First-principles data

SevenNet-0 (machine-learned potential) run on MnPt4Ni5 (P4/m, tetragonal) finished: ΔH_f = -0.12 eV per atom
LC-ωPBE run on Sr2Ti2SnO8 (C2/m, monoclinic), using the Ca2Ti2SnO8 cell parameters finished: theoretical VBM–CBM gap = 10.27 eV
HSE06 run on K3ErV2O8 (P-3m1, trigonal) finished: theoretical VBM–CBM gap = 4.98 eV
r²SCAN+rVV10 run on YCrNi4 (F-43m, cubic) finished: magnetic moment per atom = 0.97 μ_B/atom
N12-SX run on Sr5SSe4 (Immm) finished: theoretical minimum direct band gap = 3.357 eV
HSE06 run on Al4Te3Se3 (Cm) finished: theoretical minimum direct band gap = 3.126 eV
PBEsol run on CoHgF2 (R-3m, rhombohedral), two-up, two-down spin sequence finished: average nearest-neighbor distance = 2.249 angstrom
r²SCAN+rVV10 run on GaBiSe (R-3m, rhombohedral) finished: ρ_calc = 7.726 g cm⁻³, average nearest-neighbor distance = 2.714 angstrom, lattice parameter a = 3.769 angstrom, c-axis lattice parameter = 37.50 angstrom, average nearest-neighbor distance at the 4-coordinate Se site = 2.810 angstrom
r2SCAN run on Li2Sn3SiTe6 (C2/m, monoclinic) finished: density of states N(E) averaged over approximately E_F ± 0.4 eV = 0.347 states/eV per atom
PBEsol run on LaNaSeSO8 (P3m1, trigonal) finished: conduction-band effective mass = 0.81 mₑ
r2SCAN run on TiW5 (C2/m) finished: Debye temperature (elastic) = 361.6 K
r²SCAN+SOC run on BaIrRh2In4 (R-3m, rhombohedral), (11-20) plane strained biaxially by +4.5%, remaining dimensions unchanged finished: density of states N(E) averaged over approximately E_F ± 0.2 eV = 0.580 states/eV per atom
PBEsol run on RhCo3 (P-6m2, hexagonal), +1% [0001] uniaxial strain, lateral dimensions fixed finished: magnetic moment per atom = 1.39 μ_B/atom
HSE06+D3(BJ) run on Si2C3 (Imma, orthorhombic), using the Ge2C3 cell parameters finished: theoretical VBM–CBM gap = 0.00 eV
optB86b-vdW run on Ag2GeS3 (Cc), +3% biaxial strain in the (001) plane, other dimensions held finished: theoretical VBM–CBM gap = 0.21 eV [measured: unstrained Ag2GeS3 (Cmc21): band gap 2.04 eV (powder, UV-vis diffuse reflectance)]
PBEsol run on FeCo3Si2 (Cm), Cm order with 53% unlike pairs finished: theoretical VBM–CBM gap = 0.00 eV